Calculated properties

Q: What does DFT (PBEsol) give for O2Si (P6_322, No. 182)?
A: The V/N is 16.0 A^3/atom.
In the lab, O2Si (P3121) shows a volume of 12.62 Å³/atom (diffraction).

Q: What does MACE-MPA-0 (machine-learned potential) give for HfNiSi2 (hafnium nickel silicide) (Pmn2_1, No. 31)?
A: The E_f is -0.56 eV atom⁻¹.

Q: What does SevenNet-l3i5 (machine-learned potential) give for CuGaO2 (copper gallium oxide) (R3m, No. 160) (+2.4% biaxial strain parallel to (10-10))?
A: The strain energy per atom is 4.593 meV atom⁻¹ and the average of the two in-plane principal stresses (tension taken as positive) is 2.498 GPa.

Task: estimate the DFT (PBEsol) result for Ba3SrZr2O8 (barium strontium zirconium oxide) (Amm2, No. 38) (+3% [001] uniaxial strain).
Answer: strain energy per atom 7.051 meV atom⁻¹ and σ_uniaxial (tensile > 0) 4.621 GPa